| Compound | Symmetry | Case | expt. | Method | Remark | Result |
|---|---|---|---|---|---|---|
| In₂Al₄As₃PSb₂ | C2 | - | - | TPSS | doubtful | hole mass (harmonic mean over directions) 0.168 m_e |
| SrTiO3 | P21/m | -3% uniaxial strain along [001] | unstrained SrTiO3 (cubic perovskite, Pm-3m): highest zone-centre phonon 546 cm⁻¹ (earlier experimental reports) | PBEsol | without LO-TO splitting | highest zone-center phonon 830 cm⁻¹ |
| alpha-quartz germanium dioxide | - | - | highest zone-centre phonon 960 cm⁻¹ (Raman) | r2SCAN | without LO-TO splitting | highest zone-center phonon 944 cm⁻¹ |
| Al₂ScZn | F-43m | lattice fixed to that of Mg₂ScZn | - | LDA | doubtful | density of states within about 0.2 eV of the Fermi level 0.737 states/eV per atom; mean Fermi velocity 5.837 10⁵ m/s |
| CdTi | P-6m2 | lattice fixed to that of MgTi | - | PBEsol | - | resistivity from phonons at 300 K (in the basal plane) 47.87 μΩ cm; resistivity from phonons at 300 K (along c) 766.9 μΩ cm; electron-phonon coupling constant λ 0.759; electrons' mean free path at 300 K 4.468 nm |
| ScAgSe₂ | P-3m1 | - | - | RPA@r2SCAN | - | formation energy -1.26 eV per atom |
| magnesium metavanadate | C2/m | - | - | PBEsol | doubtful: a label or description may not fit the structure that was computed | lowest optical phonon at the zone centre (negative if imaginary) 90.35 cm⁻¹; mean electronic relative permittivity 4.098 |
| Ba4AgAs | P2/m | - | - | SOGGA | doubtful: it includes the strain energy of another functional's geometry | formation energy -0.39 eV per atom |
| Mn₂FeIn | F-43m | - | - | PBEsol+SOC | not the ground state | density of states within about 0.2 eV of the Fermi level 1.406 states/eV per atom; largest spin moment on one atom 3.322 μB; largest orbital moment on one atom, in size 0.079 μB |
| In₂Al₂N₃P | P3m1 | - | - | WC | - | density of states within about 0.2 eV of the Fermi level 0.164 states/eV per atom |
| ordered In₀.₅Ga₀.₅Sb₀.₅As₀.₅ | P3m1 | - | - | r2SCAN | - | formation energy -0.25 eV per atom |
| YZrCu₂Al₂ | P-6m2 | - | - | HSE06 | - | volume 18.6 Å³ per atom |
| GaAl2PAs2 | P3m1 | -1.2% biaxial strain in the (0001) plane | - | r2SCAN | - | volume 21.6 Å³ per atom |
| MgNb₂Ni₃ | P4/mmm | ε_biax = +0.8% in the (001) plane | - | HSE06 | - | density of states within about 0.2 eV of the Fermi level 0.496 states/eV per atom; energy relative to the unstrained cell 1.491 meV/atom; mean in-plane stress, positive in tension 2.119 GPa |
| Hf₆NiAl₂ | P-62m | - | - | PET-OMat-S (machine-learned potential) | without LO-TO splitting | highest zone-center phonon 294 cm⁻¹ |
| Pd5IrAg2 | P2/m | - | - | PET-OMat-S (machine-learned potential) | - | shear modulus (Hill average) 57.56 GPa; Young's modulus (Hill average) 153.8 GPa; Poisson's ratio (Hill average) 0.336; longitudinal speed of sound in a polycrystal 4.328 km/s; transverse speed of sound in a polycrystal 2.149 km/s; elastic Debye temperature 287.0 K |